DFT results

We ran PET-MAD-S 1.6 (machine-learned potential) on beta-MoGe₂ (-1% isotropic strain within the (001) plane) and found that its energy relative to the unstrained cell is 3.569 meV/atom and its mean in-plane stress, positive in tension is -3.833 GPa.
When OsFe3B4 [Pm] is calculated with PET-OMat-S (machine-learned potential), the shear modulus (Hill average) is 108.5 GPa and the Young's modulus (Hill average) is 282.5 GPa.
Measurements on CsO3Cl (hexagonal, R3m) find a density of 3.57 g/cm³ (298 K). When CsO3Cl [P21/m] is calculated with DFT-PBEsol, the density is 3.257 g/cm³, the mean distance to the nearest neighbour is 1.823 Å, the lattice constant a is 5.175 Å, the lattice constant b is 5.971 Å, the β of the conventional cell is 108.5 ° and the mean distance from the Cs site to its 9 nearest neighbours is 3.203 Å.
When trigonal Cd1 Hg1 Mg1 Te3 [P3m1, trigonal] is calculated with DFT (LDA), the calculated band gap is 0.51 eV.
We ran DFT-PBE on triclinic Ca1 Cu1 O12 V4 [P1̄, triclinic] (+1.5% isotropic strain within the (001) plane) and found that its longest distance from O to its first shell of neighbours is 2.322 Å and its strain normal to the (001) plane is -0.618 %.
We ran PET-OMAD-S (machine-learned potential) on orthorhombic ordered Ge₀.₁Si₀.₉ [Imm2, orthorhombic] and found that its energy of formation is 0.00 eV per atom.
We ran DFT-PBEsol on tetragonal Au1 Te2 Tl1 [I4̄m2, tetragonal] (-1.5% isotropic strain within the (001) plane) and found that its lowest optical phonon at the zone centre (negative if imaginary) is 40.72 cm⁻¹.
We ran DFT-PBEsol on zinc-blende HgSe (+0.75% isotropic strain within the (001) plane) and found that its lowest optical phonon at the zone centre (negative if imaginary) is 122.3 cm⁻¹.
We ran PET-OMat-S (machine-learned potential) on orthorhombic Ru2 Ta1 W1 [Pmmm, orthorhombic] and found that its energy of formation is -0.06 eV per atom.
We ran PET-MAD-S 1.6 (machine-learned potential) on trigonal Hf2 Mo1 N3 [P3̄m1, trigonal] and found that its energy of formation is -1.40 eV per atom.
We ran DFT-PBE on orthorhombic Ga1 Lu1 Ni1 [Pnma, orthorhombic] and found that its volume is 17.1 Å³ per atom.
When rhombohedral ordered Ga₀.₄Al₀.₆P₀.₆As₀.₄ [R3m, rhombohedral] (+2.25% axial strain in the [0001] direction) is calculated with GFN1-xTB (tight binding), the volume is 22.4 Å³ per atom.
Measurements on CdTe (F-43m) find a volume of 34.01 Å³/atom (diffraction). We ran Stillinger-Weber (force field) on zinc-blende CdTe [F4̄3m, cubic] and found that its volume is 34.0 Å³ per atom.
We ran DFT-PBEsol on orthorhombic Ge1 O6 Si2 [C222, orthorhombic] (+2.4% isotropic strain within the (100) plane) and found that its mean electron mass is 0.53 electron masses.
When tetragonal B2 C1 La1 Rh2 [I4/mmm, tetragonal] is calculated with DFT-r2SCAN, the density of states within about 0.2 eV of the Fermi level is 0.344 states/eV per atom.
We ran DFT-PBEsol on monoclinic Bi2 Ni3 Sn2 [Cm, monoclinic] (under 9 GPa) and found that its density of states within about 0.2 eV of the Fermi level is 0.392 states/eV per atom.
We ran PET-OMAD-S (machine-learned potential) on orthorhombic ordered In₀.₅Ga₀.₅P₀.₇₅Sb₀.₂₅ [Cmm2, orthorhombic] and found that its shear modulus (Hill average) is 30.42 GPa, its Young's modulus (Hill average) is 78.49 GPa, its Poisson's ratio (Hill average) is 0.290, its Vickers hardness (empirical estimate) is 4.593 GPa, its longitudinal speed of sound in a polycrystal is 4.577 km/s and its transverse speed of sound in a polycrystal is 2.488 km/s.
When orthorhombic Co1 Fe1 Ni1 Pt1 [Pmmm, orthorhombic] is calculated with TPSS, the density of states within about 0.2 eV of the Fermi level is 0.565 states/eV per atom, the mean Fermi velocity is 4.298 10⁵ m/s, the spin polarisation near the Fermi level is -33.80 % and the largest spin moment on one atom is 2.893 μB.
When zinc-blende HfC [F4̄3m, cubic] (under 8 GPa) is calculated with rev-vdW-DF2, the volume is 15.1 Å³ per atom.
When cubic BaRuO₃ is calculated with DFT-PBE, the density of states within about 0.2 eV of the Fermi level is 0.440 states/eV per atom, the spin polarisation near the Fermi level is -6.64 %, the shear modulus (Hill average) is 83.72 GPa, the Young's modulus (Hill average) is 211.3 GPa, the elastic constant C11 is 256.4 GPa and the elastic constant C12 is 93.81 GPa.
When orthorhombic Au1 Li1 O1 [Fddd, orthorhombic] (-2.25% axial strain in the [100] direction) is calculated with DFT-PBE, the longest distance from Au to its first shell of neighbours is 2.091 Å and the mean transverse strain is 1.205 %.
We ran MACE-MPA-0 (machine-learned potential) on rhombohedral Cu2 I3 [R3̄c, rhombohedral] (under 8 GPa) and found that its volume is 23.9 Å³ per atom.
We ran optB86b-vdW on triclinic ordered PtS₀.₅Se₁.₅ [P1̄, triclinic] and found that its density of states within about 0.4 eV of the Fermi level is 0.230 states/eV per atom.
Measurements on LaNbO4 (monoclinic fergusonite, C2/c) find a = 5.558, b = 11.529, c = 5.201 Å (300 K, I2/a setting, powder XRD, on the paper's own axes). Measurements on unstrained LaNbO4 (monoclinic, C2/c) find a density of 5.906 g/cm³ (powder, X-ray density, XRD unit cell). When monoclinic LaNbO₄ (-1.5% isotropic strain within the (001) plane) is calculated with DFT-PBEsol, the lattice constant a is 7.133 Å, the lattice constant b is 11.24 Å, the lattice constant c is 5.135 Å, the density is 6.140 g/cm³, the mean distance to the nearest neighbour is 1.974 Å and the shortest distance from O to its first shell of neighbours is 1.855 Å.
We ran DFT-PBE on monoclinic Ni1 Ru1 Si2 [P2₁, monoclinic] (-1.2% isotropic strain within the (001) plane) and found that its calculated band gap is 0.00 eV.
When orthorhombic Br1 Cl2 Cu3 [Immm, orthorhombic] is calculated with revPBE (remark: doubtful), the hole mass (harmonic mean over directions) is 0.969 m_e.
Experiment gives CsSnCl2Br (alloy, Pm-3m) a band gap of 2.42 eV (diffuse reflectance). We ran GW (G0W0@PBE) on CsSnCl₂Br perovskite [P4/mmm, tetragonal] and found that its calculated band gap is 1.27 eV.
When monoclinic Ge2 N4 Si1 [Pm, monoclinic] is calculated with DFT (LDA), the shortest distance from N to its first shell of neighbours is 1.732 Å and the longest distance from N to its first shell of neighbours is 1.857 Å.
When tetragonal Al1 Co2 Mo1 [P4/mmm, tetragonal] is calculated with DFT-PBEsol (remark: doubtful), the largest spin moment on one atom is 0.162 μB.
We ran PW91 on a 2D sheet of ordered BiBr₁.₅I₁.₅ (uniaxial ΔL/L_0 = +2.4% along the in-plane direction orthogonal to a shortest lattice vector) (remark: doubtful) and found that its electron affinity is 4.19 eV.
When monoclinic ordered Ba₀.₅Sr₀.₅Sb₂O₆ [P2/m, monoclinic] is calculated with DFT-PBEsol (remark: doubtful), the hole mass (harmonic mean over directions) is 4.572 m_e.
We ran DFT-PBEsol on tetragonal Al2 Ga1 In3 Sb6 [P4̄m2, tetragonal] (under biaxial strain of +2% in the (001) plane, other dimensions fixed) and found that its energy relative to the unstrained cell is 7.917 meV/atom and its mean in-plane stress, positive in tension is 1.820 GPa.